Calculated properties

Crystal & Symmetry & System & Method & Remark & Volume [Å³/atom] & expt. \\
\hline
Sc$_{2}$GeO$_{5}$ & Cmc2$_{1}$, No. 36 & - & HSE12 & - & 12 & Sc2GeO5 (C2/c): volume = 12.69 Å³/atom (diffraction) \\
Sr2InSbO6 & C2/m & - & MACE-MPA-0 (machine-learned potential) & - & 14 & - \\
triclinic PbMgCd2TeSSe2 & P1 & - & DFT-r2SCAN & - & 30 & - \\
Sc$_{2}$MnIr$_{2}$Sn & P-3m1, No. 164 & - & DFT-r2SCAN & - & 17 & - \\
SiSSe & Ima2, No. 46 & - & PET-OMAD-S+D3(BJ) (machine-learned potential) & doubtful: it relaxed to a cell whose proportions differ from the given one's by over 8% & 24 & - \\
ordered Zr$_{1.5}$Ti$_{0.5}$PbO$_{2}$ & Amm2, No. 38 & - & r2SCAN+rVV10 & - & 16 & - \\
ordered AlTlS$_{0.5}$Se$_{1.5}$ & P3m1, No. 156 & - & DFT (LDA) & - & 22 & - \\
ordered Cd$_{0.5}$Zn$_{0.5}$S$_{0.75}$Se$_{0.25}$ & Cmm2, No. 35 & uniaxially strained by +1.2% along [010] & BEEF-vdW & - & 24 & - \\
Pb4SSe2Te & P2/m & - & PET-MAD-S 1.6 (machine-learned potential) & - & 30 & - \\
ordered LaAl$_{1.5}$Ga$_{0.5}$ & Pmm2, No. 25 & - & DFT-r2SCAN & - & 25 & - \\
CdAlSbSe & R3m & -1% biaxial strain in the (0001) plane & MS2 & - & 28 & - \\
HfTiZnGa & I-4m2, No. 119 & - & PET-MAD-S 1.6 (machine-learned potential) & - & 17 & - \\
TaRh$_{2}$B$_{4}$ & Immm, No. 71 & uniaxially strained by -0.75% along [001] & r2SCAN+D3(BJ)+SOC & - & 9 & - \\
ordered Ge$_{0.75}$Si$_{0.25}$ & P-4m2, No. 115 & at 4 GPa & PET-OMat-S (machine-learned potential) & - & 22 & - \\
AsAt3 & R-3 & at 1.5 GPa & r2SCAN+rVV10 & - & 37 & - \\
Sc$_{4}$Zr$_{2}$In$_{2}$ON & I4/mmm, No. 139 & - & DFT-r2SCAN & - & 18 & - \\
Zr$_{2}$ZnN & R-3m, No. 166 & - & r2SCAN+D3(BJ)-ATM & - & 16 & - \\
Rb$_{2}$AuI & R-3m, No. 166 & - & SG4 & - & 46 & - \\
KBrF$_{2}$ & C2/m, No. 12 & - & PET-MAD-S 1.6 (machine-learned potential) & - & 23 & - \\
PbHgSn$_{2}$Se$_{4}$ & C2/m, No. 12 & - & DFT-r2SCAN & - & 27 & - \\
Zr$_{6}$In$_{3}$C$_{2}$As & Cm, No. 8 & - & DFT-r2SCAN & - & 20 & - \\
CdLu$_{3}$N & Pm-3m, No. 221 & - & DFT-r2SCAN & - & 20 & - \\
ordered Y$_{3}$Al$_{0.5}$Ga$_{0.5}$Se$_{2}$ & C2/m, No. 12 & - & DFT-PBEsol & - & 24 & - \\
Ta2NbWRu2 & Cmmm & at 5 GPa & DFT-HSE06 & - & 16 & - \\